Compound  Symmetry  System  Method  Remark  Result  expt.
rhombohedral CrCsSe2  R-3m, #166  -  TASK  -  max. atomic spin moment ms 3.569 μB  -
tetragonal CuIrSr2O6  I4/m, #87  (100) surface plane, film 10.6 angstroms in thickness  DFT (r2SCAN)  not the ground state  max. atomic spin moment ms 1.192 μB  -
MnPd4Cu3Ni  Fmm2  -  DFT (PBEsol)  -  max. atomic spin moment ms 3.571 μB; ΔE_mix vs. I4/mmm MnPd4Cu4 and I4/mmm MnPd4Ni4 5.796 meV per atom  -
monoclinic PtNiLa2O6  C2/m, #12  -  DFT (r2SCAN)  not the ground state  max. atomic spin moment ms 1.618 μB  -
monoclinic MnLiF4  P21/c, #14  (110) surface plane, film 8.5 angstroms in thickness  WC  -  max. atomic spin moment ms 3.622 μB  -
NaLi2CrO4  I-42m  (100) surface, 5.0 Å film  DFT (r2SCAN)  -  max. atomic spin moment ms 0.819 μB  -
monoclinic Al2VCl8  C2/c, #15  -  DFT (LDA)  -  max. atomic spin moment ms 2.573 μB  -
LaScFe2O6  R3  -  AM05  doubtful: the moment doesn't fit the electron count, so bands are partly filled on this k-mesh  max. atomic spin moment ms 3.501 μB  -
rhombohedral RuPdF6  R-3, #148  substitutional Os on the Ru site, 1 in every 4 substituted  DFT (r2SCAN)  -  max. atomic spin moment ms 1.438 μB  -
V2Cr2GaSe8  Imm2  (110) surface, 15.1 Å film  r²SCAN+rVV10  -  max. atomic spin moment ms 2.995 μB  -
orthorhombic CrCeS3  Pnma, #62  (010) surface plane, film 7.4 angstroms in thickness  DFT (PBEsol)  -  max. atomic spin moment ms 2.720 μB; N(E) within ~0.2 eV of EF 1.516 states/eV per atom; near-EF spin polarization 75.92 %  -
trigonal Al4Ga2AsSb5  P3m1, #156  neutral Al vacancy (site 2 of 4), supercell size: 36 atoms  TASK  -  max. atomic spin moment ms 0.110 μB  -
CrFrSe2  -  thin film exposing the (11-20) face, approximately 8 Å thick, indexed in the ordered unit cell, with Cs on the outermost Fr sites  DFT (r2SCAN)  -  max. atomic spin moment ms 3.272 μB  -
ZnEuSbF  -  thin film exposing the (100) face, thickness t ≈ 8 Å  DFT (r2SCAN)  -  max. atomic spin moment ms 6.585 μB  -
monoclinic CrCaF5  C2/m, #12  -  TASK  -  max. atomic spin moment ms 3.003 μB  -
rhombohedral V2Zn3MgO8  R-3m, #166  -  DFT (PBEsol)  -  max. atomic spin moment ms 0.961 μB; ΔE_mix vs. Fd-3m Mg2VO4 and Fd-3m Zn2VO4 -4.878 meV per atom  -
tetragonal TiPbO3  P4mm, #99  substitutional Sb on the Pb site, 1 in every 8 substituted  r²SCAN+rVV10  -  max. atomic spin moment ms 0.123 μB  -
SnNb2MoS8  P3m1  -  HSE12  -  max. atomic spin moment ms 0.634 μB  -
orthorhombic Ti2HfSiO8  Imm2, #44  neutral Ti vacancy (site 2 of 2), supercell size: 48 atoms  hybrid DFT (HSE06)  doubtful: the cell's symmetry or starting geometry may have kept it from a lower structure  max. atomic spin moment ms 0.596 μB  -
monoclinic MnTiO4  P21/c, #14  -  OFR2  -  max. atomic spin moment ms 2.589 μB  -
MnSn4Te2Se3  Cm  -  revTPSS  -  max. atomic spin moment ms 4.287 μB  -
double perovskite WMnCa2O6  -  -  TM  not the ground state  max. atomic spin moment ms 4.362 μB  ordered moment 4.91 μB (for Mn, 1.9 K, neutron powder diffraction)
2H-ScCuO2  P63/mmc  Nb substituting for Cu, 1 in 8  DFT (r2SCAN)  doubtful: differences from other cells or methods may come from unequal k-meshes, smearings or other settings  max. atomic spin moment ms 0.835 μB  -
La2ScTiO6  P21/c  (010) surface, 8.5 Å film  r²SCAN+D3(BJ)-ATM  -  max. atomic spin moment ms 0.668 μB  -
trigonal MoAl2Sr3O9  P-3m1, #164  neutral antisite Mo on the Al sublattice, supercell size: 45 atoms  DFT (r2SCAN)  doubtful  max. atomic spin moment ms 0.731 μB  -
AgNCO  P21/m  Ge substituting for O, 1 in 8  rVV10  doubtful: the result may have an error that comes from the set-up or the analysis  max. atomic spin moment ms 0.200 μB  -
orthorhombic CuNpCsS3  Cmcm, #63  -  DFT (r2SCAN)  -  max. atomic spin moment ms 3.167 μB  -
orthorhombic MoKCs2Br3Cl3  Fmm2, #42  -  DD-r²SCANH  -  max. atomic spin moment ms 2.587 μB  -
ScMnAsO  P4/nmm  neutral Mn vacancy, 32-atom cell  HISS  -  max. atomic spin moment ms 4.372 μB  -
monoclinic Al3GaN4  Cc, #9  neutral Al vacancy (site 2 of 3), supercell size: 32 atoms  DFT (r2SCAN)  -  max. atomic spin moment ms 0.623 μB  -
tetragonal NbTbBa2O6  I4/m, #87  (100) surface plane, film 11.9 angstroms in thickness  DFT (PBEsol)  -  max. atomic spin moment ms 5.785 μB  -
orthorhombic TaLaO4  Cmc21, #36  substitutional Pd on the Ta site, 12.5% Pd-doped  DFT (r2SCAN)  doubtful: the cells may be in different spin or electronic states, so their differences needn't come from the stated change  max. atomic spin moment ms 0.551 μB  -